Simulation summary

Task: estimate the PET-OMAD-S (machine-learned potential) result for monoclinic Zn5Se2Te3 [No. 8].
Answer: bulk modulus 53 GPa

Task: estimate the GFN1-xTB (tight binding) result for monoclinic SnGeSi4N8 [No. 6] (+3% biaxial strain in the (001) plane).
Answer: energy relative to the unstrained cell 16.81 meV/atom and mean in-plane stress, positive in tension 7.489 GPa

Task: estimate the PBE+D3(BJ) result for Sb2Te3 [R-3m].
Answer: density 6.609 g/cm³, mean distance to the nearest neighbour 3.034 Å, lattice constant a 4.272 Å, lattice constant c 29.88 Å and shortest distance from Sb to another atom 3.006 Å
Measurements on it find a density of 6.5 g/cm³ (rhombohedral) and a = 4.25 Å (hexagonal cell).

Q: What does PBE+D3(BJ) give for rhombohedral Cd2PI [No. 160]?
A: The volume is 31.1 Å³/atom.

Task: estimate the rev-vdW-DF2 result for trigonal Ga2ScB3P6 [No. 156] (on the lattice of Ga2AlB3P6).
Answer: density of states within about 0.4 eV of the Fermi level 0.346 states/eV per atom

Q: What does r2SCAN meta-GGA give for TaNbAsP [Imm2] (+1.6% uniaxial strain along [010])?
A: The volume is 16.7 Å³/atom.

Q: What does EAM (force field) give for tetragonal PdNi6Al [No. 123] (+1.6% biaxial strain in the (001) plane, other dimensions held)?
A: The energy relative to the unstrained cell is 4.977 meV/atom and the mean in-plane stress, positive in tension is 3.776 GPa.

Task: estimate the GGA-PBEsol result for Ag2InGaS4 [I-4].
Answer: elastic constant C33 80.28 GPa, elastic constant C44 24.86 GPa, Poisson's ratio (Hill average) 0.373, longitudinal speed of sound in a polycrystal 4.347 km/s, transverse speed of sound in a polycrystal 1.959 km/s and elastic Debye temperature 233.4 K

Q: What does PET-MAD-S 1.6 (machine-learned potential) give for tetragonal Pb2HfSnO6 [No. 87] (at 8 GPa)?
A: The volume is 13.1 Å³/atom.

Task: estimate the MACE-MPA-0 (machine-learned potential) result for trigonal MnFePtPd9 [No. 156].
Answer: volume 15.2 Å³/atom

Q: What does r2SCAN meta-GGA give for MoN [P63/mmc] (+1.6% biaxial strain in the (0001) plane)?
A: The density of states within about 0.2 eV of the Fermi level is 0.380 states/eV per atom, the energy relative to the unstrained cell is 11.02 meV/atom and the mean in-plane stress, positive in tension is 10.79 GPa.

Q: What does DFT-LDA give for orthorhombic MnCoB2 [No. 31]?
A: The magnetic moment is 0.46 μB/atom.
Experiment gives Co0.5Mn0.5B (alloy, Pnma) a saturation moment per atom of 0.4245 μB (VSM).

Task: estimate the r2SCAN meta-GGA result for trigonal LaLuO3 [No. 156] (on the lattice of LaScO3).
Answer: mean distance to the nearest neighbour 2.265 Å and mean distance from the Lu site to its 4 nearest neighbours 2.170 Å

Q: What does SevenNet-l3i5 (machine-learned potential) give for rhombohedral Ag2Nb2O3Se3 [No. 146] (remark: without LO-TO splitting)?
A: The highest zone-center phonon is 602 cm-1.

Task: estimate the GGA-PBE result for WC-type WN.
Answer: elastic constant C13 257.8 GPa, elastic constant C33 692.0 GPa and elastic constant C44 109.7 GPa

Q: What does GGA-PBE give for orthorhombic Fe3Co2Ni7 [No. 47]?
A: The longest distance from Fe to its first shell of neighbours is 2.527 Å.